Computed values

magnesium sulfide (MgS) (space group P42/mnm) / GGA-PBEsol / V/N 23.5 Å^3/atom [lab value: MgS (Fm-3m): volume 17.61 Å³/atom (diffraction)]
SrTiSb (space group I4/mmm) / DFT-LDA (remark: doubtful: it includes the strain energy of another functional's geometry) / formation enthalpy -0.59 eV per atom
CdHg2ZnTe4 (space group R3m) / r2SCAN meta-GGA / cell parameter a 4.564 Å / lattice parameter c 44.80 Å / density 6.716 g/cc / average nearest-neighbor distance 2.768 Å
AgZnVSO3 (space group P1) / HSE06 hybrid DFT / formation enthalpy -1.49 eV per atom
beryllium sulfate (BeSO4) (space group I-4), P = 3 GPa / GGA-PBEsol / V/N 10.9 Å^3/atom [lab value: BeSO4 (I-4) at ambient pressure: volume 11.59 Å³/atom (diffraction)]
Sc2RuCd2 (space group I4/mmm), on the lattice of Sc2RuZn2 / GGA-PBEsol / lowest ω_opt(Γ) (< 0 if imaginary) 121.8 1/cm
NbCuAl (space group P63/mmc) / r2SCAN meta-GGA / V/N 15.0 Å^3/atom
A15 vanadium-gallium / OFR2 / V/N 13.3 Å^3/atom
TiSiC2 (space group R3m) / GGA-PBEsol / formation enthalpy -0.13 eV per atom
GaAl2BN4 (space group I-4) / GGA-PBEsol / second-order elastic constant C13 175.2 GPa / second-order elastic constant C33 336.5 GPa / second-order elastic constant C44 200.8 GPa / Poisson's ratio (Hill) 0.242 / empirical Vickers hardness estimate 21.74 GPa / longitudinal sound speed in the polycrystalline material 10.02 km s⁻¹
Cd2YBiO6 (space group R3) / GGA-PBEsol / Debye temperature (elastic) 378.2 K
BaCaLi2Zn2 (space group P-3m1) / r2SCAN meta-GGA / density 3.244 g/cc / average nearest-neighbor distance 3.049 Å / cell parameter a 4.946 Å / lattice parameter c 7.783 Å / Li-site bond length averaged over the 3 nearest neighbours 2.850 Å